DFT results

LaScSe3 (Cmcm) was studied in r2SCANh, where its mean atomic volume equals 25 Å^3/atom. cubic LaTiO3 (Pm-3m) was studied in r2SCAN, where its mean atomic volume equals 12 Å^3/atom. Measurements on it find a volume of 12.05 Å³/atom (diffraction). Within r2SCAN, V2CoB6 (P6/mmm) (no spin) is found to have a mean atomic volume of 8 Å^3/atom. Within r2SCAN, SrCaOs4As4 (Cmmm) is found to have a mean atomic volume of 19 Å^3/atom. Within LAK, Sr2CaP2 (P-3m1) is found to have a mean atomic volume of 31 Å^3/atom. W2Os4GaSb (P4/mmm) was studied in r2SCAN, where its mean atomic volume equals 15 Å^3/atom. CaC2 (P3121) was studied in r2SCAN, where its mean atomic volume equals 16 Å^3/atom. As measured, CaC2 (P-1) has a volume of 16.32 Å³/atom (diffraction). Within r2SCAN, Re2FeB2 (Immm) is found to have a mean atomic volume of 10 Å^3/atom. AgNiF3 (P-31m) was studied in r2SCAN+U, where its mean atomic volume equals 14 Å^3/atom. BaMn5O6 (C2) was studied in r2SCAN+U, where its mean atomic volume equals 15 Å^3/atom. Within r2SCAN+U, La2MnVO6 (P21/c) is found to have a mean atomic volume of 13 Å^3/atom. Within r2SCAN+rVV10, CdFeBr4 (R-3m) is found to have a mean atomic volume of 27 Å^3/atom.